Calculated properties

Q: What does DFT (r2SCAN) give for a Pt-on-Au substitution in K<sub>5</sub>AuO<sub>2</sub>Te in P4/mmm, no. 123 (on 1 of 4 sublattice sites)?
A: The net spin magnetisation per cell is 1 Bohr magnetons and the largest local spin magnetic moment μ<sub>spin</sub> is 0.440 Bohr magnetons.

Task: estimate the HISS result for an intermetallic MgLa<sub>2</sub>Y(100) slab in I-4m2, no. 119 (t<sub>film</sub> = 4.9 Å) (remark: doubtful: it includes the strain energy of another functional's geometry).
Answer: surface energy γ 0.68 J m-2

In experiments on MgSe (zincblende, F-43m), the band gap is 4.0 eV.
Task: estimate the DFT (r2SCAN) result for NiAs-type magnesium selenide.
Answer: calculated minimum direct energy gap 3.256 eV

Measurements on undoped Si3N4 (P31c) find an optical gap of 5.6 eV (powder, diffuse reflectance edge).
Q: What does WC give for a Nb-on-Si substitution (site 2 of 2) in α-silicon nitride in P31c, no. 159 (on 1 of 24 sublattice sites)?
A: The calculated largest eigenvalue gap in the neighborhood of the Fermi level is 2.575 eV and the calculated energy separation between the highest filled and lowest empty states is 0.095 eV.

Task: estimate the mBEEF result for an Al<sub>2</sub>BP<sub>2</sub>As(100) slab in I-4m2, no. 119 (t<sub>film</sub> = 7.3 Å).
Answer: calculated minimum direct energy gap 1.248 eV

Task: estimate the DFT (PBEsol) result for Fr4K2I3Cl3 in P-3m1.
Answer: Voigt–Reuss–Hill shear modulus 5.48 GPa, modulus of elasticity (Hill average) 14.33 GPa, c<sub>11</sub> 18.10 GPa, c<sub>12</sub> 7.69 GPa, c<sub>13</sub> 10.64 GPa and c<sub>33</sub> 18.07 GPa

Task: estimate the PET-OMat-S (machine-learned potential) result for an As-on-S substitution (site 3 of 5) in Mg<sub>3</sub>Cd<sub>3</sub>S<sub>5</sub>Te in Cm, no. 8 (on 1 of 15 sublattice sites).
Answer: substitution energy E<sub>sub</sub> 1.71 eV

Q: What does optB88-vdW give for an Al-on-Co substitution (6-fold site) in titanium cobalt germanide (Ti<sub>4</sub>Co<sub>7</sub>Ge<sub>6</sub>) in Im-3m, no. 229 (on 1 of 14 sublattice sites)?
A: The density of states within about 0.4 eV of the Fermi energy is 0.862 states/eV per atom.

Task: estimate the hybrid DFT (HSE06) result for a Na-on-Li substitution in LiLaC<sub>2</sub>N<sub>4</sub> in P2<sub>1</sub>/m, no. 11 (on 1 of 4 sublattice sites).
Answer: calculated largest eigenvalue gap in the neighborhood of the Fermi level 4.298 eV and calculated energy separation between the highest filled and lowest empty states 4.298 eV

Q: What does DFT (r2SCAN) give for a vanadium-on-Au substitution in A15 Ta<sub>3</sub>Au (x_V = 6.25%)?
A: The unit cell dimension a is 5.208 Å, the mean dopant-site bond length (CN = 12) is 2.823 Å and the relative change in volume per atom is -0.149 %.

Q: What does DFT (r2SCAN) give for a Zr-on-In substitution in barium indium oxide (Ba<sub>3</sub>In<sub>2</sub>O<sub>6</sub>) in I4/mmm, no. 139 (on 1 of 6 sublattice sites)?
A: The substitution energy E<sub>sub</sub> is -5.02 eV.

Q: What does DFT (r2SCAN) give for an intermetallic RhCu<sub>5</sub>(101) slab in P4/mmm, no. 123 (t<sub>film</sub> = 10.0 Å)?
A: The surface energy γ is 1.84 J m-2.

Task: estimate the DFT (r2SCAN) result for tantalum chromium gallium carbide (TaCrGaC) in P-6m2, no. 187.
Answer: unit cell dimension a 3.024 Å and unit-cell parameter c 13.14 Å

Task: estimate the DFT (PBEsol) result for Cd4MgS3Se2 in Cm.
Answer: ΔH<sub>f</sub> -0.73 eV per atom

Q: What does hybrid DFT (HSE06) give for Ta2MnRu in P4/mmm?
A: The net magnetization is 0.00 Bohr magnetons per atom.

Q: What does PET-OMAD-S (machine-learned potential) give for a Ga-on-Zn substitution in intermetallic La<sub>2</sub>Pt<sub>3</sub>Zn<sub>2</sub> in P2<sub>1</sub>/m, no. 11 (on 1 of 8 sublattice sites)?
A: The substitution energy E<sub>sub</sub> is -0.49 eV.

Q: What does hybrid DFT (HSE06) give for a GaB<sub>3</sub>N<sub>3</sub>P(11-20) slab in P3m1, no. 156 (t<sub>film</sub> = 5.8 Å)?
A: The calculated minimum direct energy gap is 1.839 eV.

Q: What does DFT (r2SCAN) give for a (10-10) film of ScInTe2 (about 11 Å thick (on the ordered crystal's own axes), with Tl for the outermost In)?
A: The density of states within about 0.2 eV of the Fermi energy is 0.301 states/eV per atom.

Q: What does r²SCAN-L give for magnesium mercury zinc telluride (MgHg<sub>3</sub>ZnTe<sub>5</sub>) in R3m, no. 160 (remark: doubtful: it includes the strain energy of another functional's geometry)?
A: The ΔH<sub>f</sub> is -0.36 eV per atom.

Q: What does PBEsol+D3(BJ) give for an ordered Ga<sub>0.4</sub>Al<sub>0.6</sub>P(100) slab in C2, no. 5 (t<sub>film</sub> = 12.9 Å)?
A: The ionization energy is 4.97 eV.

Task: estimate the DFT (PBEsol) result for manganese platinum telluride (MnPtTe<sub>4</sub>) in P2/m, no. 10.
Answer: unit cell dimension a 5.386 Å, lattice constant b 3.905 Å, unit-cell parameter c 6.857 Å, density 8.756 g/cm^3, average nearest-neighbor distance 2.628 Å and mean bond length at the Pt site for 6-fold coordination 2.683 Å

Q: What does MVS give for scandium zirconium antimonide (Sc<sub>3</sub>ZrSb<sub>2</sub>) in P-4m2, no. 115?
A: The density of states within about 0.4 eV of the Fermi energy is 0.764 states/eV per atom.

Q: What does PET-MAD-S 1.6 (machine-learned potential) give for an intermetallic V<sub>11</sub>Ru(001) slab in Immm, no. 71 (t<sub>film</sub> = 18.7 Å)?
A: The surface energy γ is 2.92 J m-2.

Q: What does hybrid DFT (HSE06) give for the (110) surface plane of vanadium tungsten germanide (VWGe<sub>4</sub>) in P4/mmm, no. 123 (t<sub>film</sub> = 6.9 Å) (remark: doubtful)?
A: The E<sub>vac</sub> − E<sub>F</sub> is 4.33 eV.

Task: estimate the MACE-MPA-0 (machine-learned potential) result for CsLiCd3O4 in Cm.
Answer: lowest zone-center optical phonon frequency (negative if imaginary) 47.45 cm-1

Q: What does DFT (r2SCAN) give for a ditantalum nitride(10-11) slab in P-31m, no. 162 (t<sub>film</sub> = 6.7 Å)?
A: The density of states within about 0.2 eV of the Fermi energy is 0.614 states/eV per atom.

Q: What does DFT (r2SCAN) give for Mg4IrPtIn2 in P-6m2?
A: The density of states within about 0.2 eV of the Fermi energy is 0.486 states/eV per atom.

Task: estimate the DFT (r2SCAN) result for a neutral aluminum monovacancy (site 1 of 2) in ordered In0.25Ga0.25Al0.5N in P-42c, tetragonal (32 atoms per supercell).
Answer: average outward displacement of the defect's nearest neighbors 0.232 Å and largest host-atom relaxation distance 0.234 Å

Q: What does DFT (r2SCAN) give for Mn2Pd6Ag in C2/m (remark: not the ground state)?
A: The unit cell dimension a is 8.620 Å, the lattice constant b is 4.005 Å, the unit-cell parameter c is 8.260 Å, the density is 10.39 g/cm^3, the average nearest-neighbor distance is 2.727 Å and the β (conventional cell) is 106.3 deg.

Q: What does DFT (PBEsol) give for calcium zirconate in R-3, no. 148 (remark: without LO-TO splitting)?
A: The highest optical phonon frequency at Γ is 645 cm-1.

Task: estimate the hybrid DFT (HSE06) result for a neutral vacancy on the Sr sublattice in intermetallic Sr<sub>2</sub>Rh<sub>3</sub>Pt in R-3m, no. 166 (24-site supercell, all Δμ = 0 relative to the elemental phases) (remark: doubtful: it includes the strain energy of another functional's geometry).
Answer: ΔE<sub>f</sub> 3.05 eV

Q: What does DFT (PBEsol) give for As substituting for Te in Cd4MnSe4Te in I-4 (1 in 4)?
A: The net spin magnetisation per cell is 19 Bohr magnetons and the largest local spin magnetic moment μ<sub>spin</sub> is 4.119 Bohr magnetons.